Simulation summary

| formula | symmetry | case | expt. | functional | remark | result |
|---|---|---|---|---|---|---|
| SnSiC<sub>2</sub> | P3m1, no. 156 | neutral C on the Si site (site 3 of 3), 36-atom cell | - | HSE06@PBE | - | theoretical widest band gap in the vicinity of the Fermi level 1.444 eV; theoretical occupied-unoccupied gap 1.444 eV |
| nickel (Ni) | - | (001) slab, 3.5 Å film | - | DFT (LDA) | - | electronic density of states near the Fermi level (within about 0.2 eV) 1.753 states/eV per atom; spin polarization around the Fermi energy -80.05 %; largest on-site spin moment 0.718 Bohr magnetons |
| C | Fd-3m | (111) surface, 12.3 Å film, hydrogen-capped | - | DFT (PBEsol) | - | slab thickness between the outermost non-H nuclei 10.73 Å; smallest separation between two non-hydrogen atoms 1.530 Å |
| Hf<sub>2</sub>ZrSnO<sub>8</sub> | Pmmm, no. 47 | - | - | DFT (PBEsol) | - | v<sub>L</sub> (polycrystal) 6.683 km/s; transverse wave speed c<sub>T</sub> in a polycrystalline solid 3.569 km/s; Debye temperature from elastic wave velocities 512.4 K |
| germanium(II) telluride (GeTe) | - | film with its surfaces parallel to the (11-20) planes, about 10 Å thick, with Pb for the outermost Ge | - | RPBE | - | valence band maximum below the vacuum level 3.78 eV |
| La<sub>3</sub>Si<sub>2</sub> | P4/mbm, no. 127 | - | - | DFT (PBEsol) | - | volume per atom 26.8 Å³/atom |
| Ca2Mn3O8 | C2/m | - | volume 11.53 Å³/atom (diffraction) | DFT (r2SCAN) | - | volume per atom 11.5 Å³/atom |
| HfTiN2 | P4/mmm | C substituting for N (next to 2 Hf and 4 Ti), 25% C | - | DFT (PBEsol) | - | unit-cell parameter a 3.098 Å; lattice constant c 4.418 Å; mean distance between the dopant and its 6 nearest neighbours 2.195 Å; relative change in volume per atom 1.497 % |
| W | Pm-3n | (111) surface, 8.4 Å film | W (Im-3m): work function 4.6 eV ((111) face, clean substrate before CO adsorption) | DFT (r2SCAN) | - | E<sub>vac</sub> − E<sub>F</sub> 4.42 eV |
| GeSiO<sub>4</sub> | Pc, no. 7 | - | - | DFT (PBEsol) | - | E<sub>f</sub> -2.24 eV/atom |
| InGaSe2 | C2/m | sheet, 4 layers | - | PBE+D3(BJ) | - | theoretical band gap 0.90 eV |
| NbVO<sub>5</sub> (010) surface | Cm, no. 8 | 9.2 Å film | - | DFT (PBEsol) | - | surface energy per unit area 0.64 J/m^2 |
| vacancy-ordered double perovskite cesium chlorostannate | - | neutral Sn vacancy defect, 36-atom cell, from the pure elements | - | SevenNet-0+D3(BJ) (machine-learned potential) | - | defect formation enthalpy ΔH<sub>f</sub> 6.47 eV |
| VAg<sub>3</sub> (111) surface | Pm-3m, no. 221 | 9.5 Å film | - | DFT (LDA) | doubtful: it includes the strain energy of another functional's geometry | surface energy per unit area 1.46 J/m^2 |
| Cd<sub>3</sub>ZnTe<sub>2</sub>Se<sub>2</sub> | Amm2, no. 38 | - | - | DFT (PBEsol) | - | harmonic average of the effective mass of holes over crystal directions 0.124 m₀; E<sub>mix</sub> (ref. Cd<sub>3</sub>ZnTe<sub>4</sub> and Cd<sub>3</sub>ZnSe<sub>4</sub>, both Amm2) 16.21 meV atom⁻¹ |
| KLiNb<sub>2</sub>O<sub>6</sub> | C2, no. 5 | - | - | DFT (PBEsol) | doubtful | harmonic average of the effective mass of holes over crystal directions 1.714 m₀ |
| CoAg | P4/nmm | (110) surface, 7.7 Å film | - | PET-OMat-S (machine-learned potential) | - | surface energy per unit area 1.24 J/m^2 |
| 6H-carborundum | P6<sub>3</sub>mc, no. 186 | Al dopant on a Si site (site 1 of 3), 1 in 24 | - | RPBE | doubtful: it includes the strain energy of another functional's geometry | substitution energy 1.58 eV |
| zinc-blende TiC | F-43m | (110) surface, 10.0 Å film | - | DFT (PBE) | - | conduction band minimum below the vacuum level 3.33 eV |
| Ti<sub>2</sub>AgIn (110) surface | P4mm, no. 99 | 7.0 Å film | - | optB88-vdW | - | electronic density of states near the Fermi level (within about 0.2 eV) 1.427 states/eV per atom |
| BiSbSTe<sub>2</sub> | R3m, no. 160 | two-dimensional (2D) nanosheet, 1 layer | - | revPBE+D3 | - | cleavage energy E<sub>cl</sub> 0.50 J/m^2 |
| Cu2HgZn | Pmmm | - | - | DFT (PBEsol) | - | unit-cell parameter a 2.981 Å; b 3.018 Å; lattice constant c 6.224 Å; density 11.65 g/cc; mean nearest-neighbour distance 2.572 Å; minimum atomic pair distance r<sub>min</sub> 2.508 Å |
| LaRuSi | P4/nmm, no. 129 | neutral interstitial Si, 24-atom cell | - | DFT (r2SCAN) | - | electronic density of states near the Fermi level (within about 0.4 eV) 0.571 states/eV per atom |
| zinc-blende GaP | F-43m | (110) surface, 11.5 Å film | surface energy 1.9 J/m² (zinc-blende, (110) face) | MS2 | doubtful: it includes the strain energy of another functional's geometry | surface energy per unit area 0.88 J/m^2 |